DFT results

1. HfGe(110) surface (Cmcm, No. 63), film thickness 10.4 Å: HSE06 computed bandgap energy 0.00 eV [lab value: bulk HfGe (Pnma): band gap = 0 eV (metallic, no gap)]
2. Sc2InN (P63/mmc, No. 194): PET-MAD-S 1.6 (machine-learned potential) wavenumber of the lowest-lying optical phonon at the Brillouin zone centre (negative if imaginary) 63.94 cm⁻¹